DFT results

According to r²SCAN, a (11-20) film of GeTe (about 10 Å thick, with Pb for the outermost Ge) has an ionization potential of 4.01 eV.
At the TPSS level, a slab cut parallel to the (100) plane of ordered GaP0.5As0.5 (~8 Å slab cut parallel to {11-20} of the hexagonal parent structure, with Sb occupying the outermost As sites) shows an ionization potential of 5.17 eV.
According to GGA-PBEsol, the (11-20) surface of Hg2SSe (P3m1) (10.6 Å film) has an ionization potential of 5.48 eV.
According to GGA-PBE, the (010) surface of monoclinic ZrO2 (P21/c) (10.4 Å film) has an ionization potential of 3.55 eV.
According to r2SCAN+D3(BJ), a sheet of ZrSnS4 (P2/m) (1 layer) has an ionization potential of 6.90 eV.
According to optB88-vdW, a 2D sheet of 1T-PtSe2 (P-3m1) (3 monolayers) has an ionization potential of 5.09 eV.
According to PBEsol+D3, the (11-20) face of wurtzite CdS (slab thickness = 4.1 Å) has an ionization potential of 6.10 eV. When CdS (P63mc) is measured, the ionisation energy is 7.21 eV.
At the optB88-vdW level, the (100) face of stishovite (SiO2) (slab thickness = 4.2 Å) shows an ionization potential of 9.07 eV. Experiment gives SiO2 (amorphous) an ionisation energy of 9.4 eV.
At the LDA level, the (010) surface of Si2N2O (Cmc21) (5.5 Å film) shows an ionization potential of 6.65 eV.
At the HSE06@PBE level, the (010) face of alpha-HAlO2 (slab thickness = 4.3 Å) shows an ionization potential of 9.88 eV.
According to LDA, the (010) surface of SnGe2Te3 (Cm) (8.6 Å film) has an ionization potential of 4.96 eV.
According to r²SCAN, the (11-20) face of trigonal B3N2P (P3m1) (slab thickness = 8.3 Å) has an ionization potential of 4.68 eV.
At the HSE06@PBE level, the (010) face of orthorhombic HfSiO4 (Cmmm) (slab thickness = 9.8 Å) shows an ionization potential of 8.11 eV.
According to revPBE, a sheet of HfSn2S6 has an ionization potential of 6.74 eV.
At the r²SCAN level, the (100) face of monoclinic AlBP2 (C2/m) (slab thickness = 5.9 Å) shows an ionization potential of 5.03 eV.
At the HSE06@PBE level, a 2D sheet of alpha-GeSe (Pnma) (1-layer slab) shows an ionization potential of 4.75 eV. Measurements on GeSe (orthorhombic layered, Pnma) find an ionisation energy of 5.48 eV (XPS).
At the HSE level, the (001) surface of rutile TiO2 (P42/mnm) (5.9 Å film) shows an ionization potential of 7.85 eV. As measured, it has an ionisation energy of 7.36 eV (single crystal, (001) face, photoelectron spectroscopy).
At the rSCAN level, a 2D sheet of trigonal AuScSSe (P3m1) (1-layer slab) (remark: doubtful) shows an ionization potential of 5.26 eV.
According to optB86b-vdW, the (11-20) face of rhombohedral InBP2 (R3m) (slab thickness = 5.4 Å) has an ionization potential of 4.38 eV.
At the PBE0@PBE level, the (010) face of monoclinic ordered In0.25Al0.5Ga0.25As0.75Sb0.25 (Cm) (slab thickness = 6.2 Å) shows an ionization potential of 5.78 eV.
According to LDA, the (001) surface of KI (Fm-3m) (17.5 Å film) has an ionization potential of 5.87 eV. Experiment gives KI (Fm-3m) an ionisation energy of 7 eV (approximate intrinsic photoelectric threshold, photoemission threshold).
At the GGA-PBE level, the (100) face of theta-Al2O3 (slab thickness = 11.5 Å) shows an ionization potential of 7.14 eV.
At the GGA-PBE level, the (0001) surface of β-Si3N4 (P63/m) (7.3 Å film) shows an ionization potential of 5.76 eV.
At the PBE+D3(BJ) level, a sheet of InGaSe2 (R3m) (2 layers) (remark: doubtful) shows an ionization potential of 5.74 eV.